CAM-B3LYP run on Cu₄Hg₂SiGeS₈ [Pm], -0.5% uniaxial strain along [100] finished: calculated bandgap = 4.3 eV
hybrid DFT (HSE06) run on strontium dioxide [Cmcm] finished: calculated bandgap = 4.5 eV
hybrid DFT (HSE06) run on K₂Na₂STe [P4mm] finished: calculated bandgap = 2.8 eV
B1WC run on Li₂CdI₄ [P4̄2m] finished: calculated bandgap = 3.6 eV
PBEsol+D3(BJ) run on AgCuAl2Te4 [I-42m] finished: calculated bandgap = 0.7 eV
DFT (r2SCAN) run on N₂H₈AtCl [F4̄3m], at 3 GPa finished: calculated bandgap = 4.5 eV
DFT (r2SCAN) run on Ag5Pb [R32] finished: calculated bandgap = 0.0 eV
MS-B86bl run on SiSe₂F₅ [C2/m] finished: calculated bandgap = 0.0 eV
HISS run on InGa₃P₃As [R3m] finished: calculated bandgap = 2.1 eV
DFT (LDA) run on BAlAs2 [Pmm2], -3% biaxial strain in the (001) plane finished: calculated bandgap = 0.0 eV
hybrid DFT (HSE06) run on K₂MgC₂O₆ [R3̄m] finished: calculated bandgap = 6.1 eV
DFT-PBEsol run on chalcopyrite silver thioaluminate finished: calculated bandgap = 1.8 eV; vs expt.: band gap 3.19 eV (the energy of the direct band-edge exciton, at 300 K, by thermoreflectance spectroscopy, on a single crystal)
DFT (r2SCAN) run on diyttrium triselenide [C2/m], +3% biaxial strain in the (001) plane, other dimensions held finished: calculated bandgap = 1.7 eV
DFT (LDA) run on Al₃BNP₃ [Cm], at 6 GPa finished: calculated bandgap = 0.0 eV
hybrid DFT (HSE06) run on Rb₂TeO₂F₄ [I4/m] finished: calculated bandgap = 5.4 eV
HISS run on CuSc2ZrO [P4/mmm] finished: calculated bandgap = 0.0 eV
GLLB-SC run on HGaO2 [R3m] finished: calculated bandgap = 6.5 eV; vs expt.: HGaO2 (α, orthorhombic, Pnma): optical gap 5.27 eV (direct allowed, sol-gel film on quartz annealed at 300 C, UV-VIS absorption)
HISS run on Ti₄AuAg [P4/mmm] finished: calculated bandgap = 0.0 eV
hybrid DFT (HSE06) run on Hf2CoZnGe2 [P3m1] finished: calculated bandgap = 0.0 eV
DFT (r2SCAN) run on Sr₂CuZn [R3m], +3.6% uniaxial strain along [11-20] finished: calculated bandgap = 0.0 eV
LDA+U run on SrCoO6I [P312] finished: calculated bandgap = 2.5 eV
r2SCAN0 run on CaSnO3 [Cmcm] finished: calculated bandgap = 5.5 eV; vs expt.: CaSnO3 (Pnma): band gap 4.4 eV (powder, diffuse reflectance)
WC+SOC run on HfRhPtAu [Pmmm] finished: calculated bandgap = 0.0 eV
DD-RSH-CAM run on CsRbTe₂ [Pmc2₁] finished: calculated bandgap = 2.3 eV